Calculated properties

According to r2SCAN meta-GGA, the (102) surface of Nb3Pt3Au2 [P42/n] has an E_surf of 1.74 J m⁻².

According to r2SCAN+rVV10, hexagonal Sc3Ti2NiSb3 [P63/mcm, No. 193] (treated as non-magnetic) has a ΔHf of -0.76 eV per atom.

According to r2SCAN meta-GGA, orthorhombic VO [Pmmn, No. 59] has a theoretical density of 5.72 g/cm^3, a decomposition energy ΔEd (compound minus competing phases) of 35 meV atom⁻¹ and a cohesive energy (E_coh) of 5.98 eV per atom. Experiment gives VO (Fm-3m) a density of 5.758 g/cm³ and a cohesive energy of 1195 kJ/mol (heats of formation).

At the r2SCAN+rVV10 level, trigonal SnV2I6 [P-3m1, No. 164] shows a shear elastic modulus of 11 GPa and an elastic modulus of 28 GPa.

According to r2SCAN meta-GGA, the (110) surface of CdSiP2 [I-42d] has a semilocal ionization energy of 5.56 eV and a semi-local DFT electron affinity (EA) of 3.96 eV.

At the r2SCAN meta-GGA level, HfNi6Pd4ZnAl8 [I-4] shows a theoretical density of 7.78 g/cm^3, a decomposition energy ΔEd (compound minus competing phases) of 82 meV atom⁻¹, a cohesive energy (E_coh) of 4.70 eV per atom and a total density of states (TDOS) at EF of 0.36 per eV per atom.

According to BEEF-vdW, TiTa4Si2Sb [I4/mcm] (compare: mixture) has a DFT formation energy E_form (BEEF-vdW) of -0.464 eV per atom, a standard deviation σ_BEEF of the formation energy E_f of 0.175 eV per atom, a spread of ΔE = E − E(competing-phase mixture) of 45 meV atom⁻¹ and a fraction of the ensemble in which it is lower in energy than the mixture of competing phases of 10 %.

At the HSE06 hybrid DFT level, delafossite CuAlO2 [R-3m, No. 166] shows a mean atomic volume of 10.0 Å³/atom. When CuAlO2 (R-3m) is measured, the volume is 10.04 Å³/atom (diffraction).

According to r2SCAN meta-GGA, tetragonal MgAs2O6 [P42/mnm, No. 136] (face: (0 0 1)) has an area-weighted mean surface energy from the Wulff construction of 0.35 J m⁻², an area fraction of the dominant facet family in the Wulff shape of 100 %, a flatness of the equilibrium crystal habit of 1, an elongation ratio of the Wulff shape of 1.36, a Wulff shape sphericity Ψ of 0.83 and an energy of formation for a particle 5 nanometres in size of -1.627 eV per atom.

According to r2SCAN meta-GGA, monoclinic Gd7ZrTa8O32 [C2, No. 5] has a B0 of 161 GPa.

According to the study of a defect (r2SCAN, against HSE06's band edges), interstitial chlorine in rhombohedral Ba3W2O9 [R-3c, No. 167] has a ΔEf of the defect at midgap under optimal growth conditions for its formation of 4.82 eV.

At the r2SCAN meta-GGA level, the monoclinic LiMnPd14S16(010) surface [Cm, No. 8] shows an E_surf of 0.89 J m⁻².